O1 Sn2 Ti5 Zr1 [Cm] was studied in PBEsol, where its volume equals 16 Å³ per atom.
Within rev-vdW-DF2, W2S3Se [Cm] (+2.4% biaxial strain in the (100) plane) is found to have a volume of 19 Å³ per atom.
SnZrMoSe6 [P3m1] was studied in rVV10, where its volume equals 25 Å³ per atom.
Au2 La1 Pt1 [C2/c] was studied in MACE-MPA-0 (machine-learned potential), where its volume equals 22 Å³ per atom.
Al1 As2 B3 N2 [Pmm2] was studied in PET-MAD-S 1.6+D3(BJ) (machine-learned potential), where its volume equals 14 Å³ per atom.
La4PTe3 [Cmmm] was studied in HSE12s, where its volume equals 32 Å³ per atom.
Sc2GeAt2 [R-3m] was studied in r2SCAN+D3(BJ), where its volume equals 30 Å³ per atom.
Pt3 V1 Zn2 [P4/mmm] (biaxial ε_∥ = -1.6%, (001) plane) was studied in r2SCAN, where its volume equals 14 Å³ per atom.
O4 Ti1 Zr1 [P2/c] (biaxial ε_∥ = -3%, (010) plane) was studied in SevenNet-l3i5 (machine-learned potential), where its volume equals 11 Å³ per atom.
Within PET-OMat-S (machine-learned potential), Co1 Ta1 [R-3m] is found to have a volume of 15 Å³ per atom.
Ag1 Bi1 Co1 In1 [Pmn21] (uniaxially strained by -1.5% along [100]) was studied in r2SCAN, where its volume equals 20 Å³ per atom.
Within r2SCAN, Al1 Ga2 N3 [P3m1] (biaxial ε_∥ = +2%, (0001) plane) is found to have a volume of 11 Å³ per atom.
Within HSE06, Al6 As1 N1 P4 [P3m1] is found to have a volume of 19 Å³ per atom.
Within PBEsol, Al1 Cu2 In1 Se4 [Aem2] is found to have a volume of 23 Å³ per atom.
Within PET-MAD-S 1.6 (machine-learned potential), Al2 Ir3 Ta1 [P4/mmm] (at 5 GPa) is found to have a volume of 14 Å³ per atom.
Within PET-OMat-S (machine-learned potential), Al2 Co4 Cr1 Ni1 [R-3m] is found to have a volume of 11 Å³ per atom.
SrI2 [P63/mmc] was studied in SevenNet-l3i5 (machine-learned potential), where its volume equals 39 Å³ per atom. Experimentally, SrI2 (Pbca) has a volume of 41.45 Å³/atom (diffraction).
Cl3 Cs2 F2 Zn1 [Amm2] (uniaxially strained by +0.5% along [010]) was studied in PET-OMAD-S (machine-learned potential), where its volume equals 27 Å³ per atom.
Cu2 Se3 Si1 [Cc] (biaxial ε_∥ = +4.5%, (100) plane) was studied in PBEsol, where its volume equals 22 Å³ per atom.
Ag1 Cu3 Zn4 [P4/mmm] was studied in PET-OMat-S (machine-learned potential), where its volume equals 14 Å³ per atom.
Cu9 Fe1 Ti2 [P4/mmm] was studied in EAM (force field), where its volume equals 13 Å³ per atom.
Cr4 Ta5 [I4/mmm] was studied in r2SCAN, where its volume equals 15 Å³ per atom.
Within HSE06, Br6 La1 Na1 Pb1 [P3] is found to have a volume of 29 Å³ per atom.
Y3PdZn2 [P4/mmm] (-1.2% uniaxial strain along [001]) was studied in PBEsol, where its volume equals 21 Å³ per atom.